1. AgBiSe2 in P4/mmm, No. 123: LDA calculated E_gap 0.00 eV; vs observed: AgBiSe2 (P-3m1): band gap 0.6 eV (at an unstated temperature)
2. GeSi2N4 in Imma, No. 74, +1.6% (001) biaxial strain: PBE strain energy per atom 6.942 meV per atom, mean biaxial stress (tension positive) 7.472 GPa
3. ZrTiNbN3 in Imm2, -2.25% uniaxial strain along [100]: PET-OMAD-S (machine-learned potential) atomic volume 10.5 Å^3/atom
4. AlYO3 in P3m1, No. 156: PBEsol Debye temperature derived from elastic moduli 400.1 K
5. HfZr3O8 in Amm2, No. 38: HSE06@PBE calculated E_g (direct) 6.225 eV
6. PdNi7 in P2/m, No. 10, +3% (001) biaxial strain: MEAM (force field) strain energy per atom 21.50 meV per atom, mean biaxial stress (tension positive) 9.134 GPa
7. cubic WO3, -1% (110) biaxial strain: PBEsol strain energy per atom 3.951 meV per atom, mean biaxial stress (tension positive) -4.658 GPa
8. InGa5N6 in Cm, No. 8, +2% [100] uniaxial strain: GLLB-SC hole effective mass m_h* harmonically averaged over directions 0.470 m0
9. diamond (C): WC atomic volume 5.8 Å^3/atom; vs observed: volume 5.67 Å³/atom (323 K, diffraction)
10. MgPbO2, sheet, +3% biaxial strain in its plane: RPBE ionization potential 4.52 eV
11. LaYSc2O6 in P4/mmm, No. 123, at the lattice parameters of LaYAl2O6: PBEsol ⟨d_NN⟩ 2.008 angstrom, mean distance between the scandium site and the 6 closest atoms 1.863 angstrom
12. NbSi2C3 in I-4m2, No. 119, -2% [001] uniaxial strain: r²SCAN average DOS within approximately ±0.2 eV of the Fermi level 0.419 states/eV per atom, strain energy per atom 3.183 meV per atom, axial stress under uniaxial loading (tensile positive) -4.125 GPa
13. Ta3VC4 in C2/m: LAK average DOS within approximately ±0.2 eV of the Fermi level 0.403 states/eV per atom
14. Li3Al2Bi2 in C2/m: PBEsol min. Bi–1NN distance 2.777 angstrom, longest Bi–neighbour distance in the first coordination sphere 2.981 angstrom
15. Fe2PtNi in Cmmm, No. 65, -3% (010) biaxial strain: PBEsol net magnetic moment μ 1.55 μB/atom
16. K2NiAs2 in Cmcm: PET-OMat-S (machine-learned potential) formation energy per atom -0.39 eV/atom
17. BiSbSeTe2 in Cm, No. 8, +2% (001) biaxial strain, out-of-plane dimension fixed: PBE+D3(BJ) ⟨d_NN⟩ 2.944 angstrom, min. Se–1NN distance 2.783 angstrom, longest Se–neighbour distance in the first coordination sphere 2.918 angstrom
18. In4Al2AsSb5 in P3m1, No. 156: SevenNet-0 (machine-learned potential) elastic tensor component C44 12.88 GPa, Poisson's ratio (Voigt–Reuss–Hill average) 0.359, empirically estimated Vickers hardness 1.949 GPa, longitudinal wave velocity of the polycrystalline aggregate 3.426 km s⁻¹, transverse acoustic velocity v_T in polycrystalline form 1.606 km s⁻¹, Debye temperature derived from elastic moduli 167.6 K
19. ZrSe2, 2D form: HSE06 electron affinity (EA) 4.95 eV
20. half-Heusler ZrCoSb in F-43m, on the lattice of ZrCoBi: PBE electron band mass 1.83 m0
21. Na5NiSO2 in P4/mmm, No. 123: r²SCAN (remark: doubtful: it includes the strain energy of another functional's geometry) formation energy per atom -1.25 eV/atom
22. SnHf3O8 in P3m1, No. 156, +1.6% (0001) biaxial strain, out-of-plane dimension fixed: LDA (remark: doubtful) strain energy per atom 8.260 meV per atom
23. PtAs2 in Pa-3, No. 205: HSE03 calculated E_gap 0.38 eV; vs observed: band gap 0.8 eV (polycrystal, thermal gap, approximate, sintered sample, from 700-1000 K data, resistivity vs temperature)
24. NbRh3 in Pm-3m, No. 221: r²SCAN bulk modulus K 274 GPa
25. SnSiGe2 in P-4m2, +1.2% uniaxial strain along [001]: PET-MAD-S 1.6 (machine-learned potential) strain energy per atom 0.805 meV per atom, axial stress under uniaxial loading (tensile positive) 0.868 GPa
26. zinc-blende ZnS, +3% (001) biaxial strain: r2SCAN+D3(BJ) softest optical mode frequency at q = 0 (negative if unstable) 266.3 1/cm
27. CsCl-type MgAg: vdW-DF-C09 (remark: without LO-TO splitting) highest phonon wavenumber at q = 0 (without LO–TO splitting) 232 1/cm
28. ScAlO3 in C2/c, at 12 GPa: r²SCAN longest Al–neighbour distance in the first coordination sphere 1.852 angstrom, relative volume change -5.013 %
29. Al2H3P3O9 in P6_3/m, No. 176: PBE electron band mass 0.93 m0
30. Co2CO in P-6m2, No. 187, at the lattice parameters of Cr2CO: MS2 average DOS within approximately ±0.2 eV of the Fermi level 0.563 states/eV per atom, Fermi-surface average of v_F 2.493 10⁵ m/s, electron spin polarization in an energy window around E_F -67.77 %, highest spin magnetic moment among all atomic sites 1.230 μ_B
31. Ag3CuIn8 in C222, No. 21: r²SCAN formation energy per atom -0.03 eV/atom
32. C15 HfZn2 in Fd-3m: PBEsol atomic volume 15.8 Å^3/atom; vs observed: volume 16.34 Å³/atom (diffraction)